HSEsol gives the (11-20) facet of In2AlP2As in #156 (film 8.2 angstroms in thickness) a theoretical Eg (direct) of 2.146 eV. DFT-PBEsol gives RuNbO4 in Cmmm a magnetization M of 0.03 μB/atom. MACE-MPA-0 (machine-learned potential) predicts that a neutral missing W atom (V_W) in TaWS4 in #164 (36-atom supercell, elemental reference states) (remark: doubtful: it includes the strain energy of another functional's geometry) has a defect formation energy of 4.76 eV. DFT-r2SCAN predicts that ordered Ga0.25Al0.75Sb0.75As0.25 in #38 has a volume of 27.8 Å³/atom. DFT-PBEsol predicts that a Ge dopant on an Al site (Ge_Al) in Mo6PtAl in #200 (on 1 of 4 sublattice sites) has a substitutional energy of 0.05 eV. DFT-PBEsol gives Ti in Fm-3m a volume of 16.6 Å³/atom. When Ti (P63/mmc) is measured, the volume is 17.64 Å³/atom (diffraction). HSE03 gives the (11-20) facet of Sc2CS in #156 (film 5.7 angstroms in thickness) a theoretical Eg (direct) of 1.453 eV. MACE-MPA-0 (machine-learned potential) gives ordered HfTi2Si0.5Ge0.5O8 in #23 a volume of 11.8 Å³/atom. DFT-r2SCAN predicts that TiBr2Cl2 in #5 (remark: doubtful) has a CBM effective mass of 4.48 m₀. LAK predicts that the (0 1 0) facet of ferroelectric sodium nitrite (film 5.4 angstroms in thickness) has a theoretical Eg (direct) of 2.994 eV. In experiments on bulk NaNO2 (Imm2), the optical gap is 3.14 eV (293.15 K, optical absorption edge). DFT-PBEsol gives brookite (titanium(IV) oxide) a volume of 10.7 Å³/atom. As measured, TiO2 (Pbca) has a volume of 10.72 Å³/atom (diffraction). DFT-r2SCAN gives the (110) surface of Pt in Fm-3m (4.2 Å film) an electron work function of 5.34 eV. In experiments on it, the work function is 5.53 eV (single crystal, (110) face, from a critical review of measurements).